{"formula": "rhombohedral indium monoselenide", "xc": "rev-vdW-DF2", "volume per atom [Å³/atom]": 30}
{"formula": "Cu9Si2O8(NO3)", "sg": "P1, no. 1", "xc": "r²SCAN", "volume per atom [Å³/atom]": 11}
{"formula": "laihunite (Fe3Si2O8)", "xc": "r2SCAN+U", "volume per atom [Å³/atom]": 11}
{"formula": "CaCoOSe", "sg": "P63mc, no. 186", "xc": "r2SCAN+rVV10", "volume per atom [Å³/atom]": 18}
{"formula": "Ir3Al", "sg": "Imm2, no. 44", "xc": "r²SCAN", "volume per atom [Å³/atom]": 14}
{"formula": "InS2", "sg": "C2/m, no. 12", "xc": "r2SCAN+rVV10", "volume per atom [Å³/atom]": 23}
{"formula": "ZrCuGa2", "sg": "P4/mmm, no. 123", "xc": "r²SCAN", "volume per atom [Å³/atom]": 16}
{"formula": "Ce4AsS3", "sg": "I4/mmm, no. 139", "xc": "GGA-PBEsol", "volume per atom [Å³/atom]": 23}
{"formula": "La2Pt4AlSi3", "sg": "P-4m2", "xc": "r²SCAN", "volume per atom [Å³/atom]": 19}
{"formula": "Ni15InSi8O32", "sg": "Cm", "xc": "r2SCAN+U", "volume per atom [Å³/atom]": 10}
{"formula": "PbAs2O6", "sg": "P-31m, no. 162", "xc": "r²SCAN", "volume per atom [Å³/atom]": 13}
{"formula": "NaLaPb2", "sg": "P4/mmm, no. 123", "xc": "r²SCAN", "volume per atom [Å³/atom]": 30}
{"formula": "Ba3V2O8", "sg": "R-3m", "xc": "r²SCAN", "volume per atom [Å³/atom]": 16, "measured": "volume 15.79 Å³/atom (diffraction)"}
{"formula": "LuAuGe", "sg": "P63mc, no. 186", "xc": "r²SCAN", "volume per atom [Å³/atom]": 20, "measured": "volume 19.68 Å³/atom (diffraction)"}
{"formula": "NaCl-type lanthanum phosphide", "xc": "r2SCAN+rVV10", "volume per atom [Å³/atom]": 28, "measured": "volume 27.34 Å³/atom (diffraction)"}
{"formula": "RbGeS2", "sg": "Pnma, no. 62", "xc": "r²SCAN", "volume per atom [Å³/atom]": 29}
{"formula": "Zr5Ga2C3", "sg": "R-3m, no. 166", "xc": "r2SCAN+rVV10", "volume per atom [Å³/atom]": 16}
{"formula": "Li2GeN2", "sg": "P21/c", "xc": "r²SCAN", "volume per atom [Å³/atom]": 10}
{"formula": "rock-salt tantalum carbide", "case": "spin polarisation off", "xc": "r²SCAN", "volume per atom [Å³/atom]": 11, "measured": "TaC (Fm-3m): volume 11.04 Å³/atom (diffraction)"}
{"formula": "Ti19O30", "sg": "P1, no. 1", "xc": "r²SCAN", "volume per atom [Å³/atom]": 10}
{"formula": "PdSbO4", "sg": "P21/c, no. 14", "case": "spin polarisation off", "xc": "r²SCAN", "volume per atom [Å³/atom]": 12}
{"formula": "InGeTe3", "sg": "P-31m, no. 162", "xc": "r2SCAN+rVV10", "volume per atom [Å³/atom]": 32}
{"formula": "Sr2ZnTeO6", "sg": "C2/m, no. 12", "xc": "r2SCAN+rVV10", "volume per atom [Å³/atom]": 12}
{"formula": "tetragonal potassium azide", "sg": "I4/mcm, no. 140", "xc": "r2SCAN+rVV10", "volume per atom [Å³/atom]": 16, "measured": "volume 16.62 Å³/atom (diffraction)"}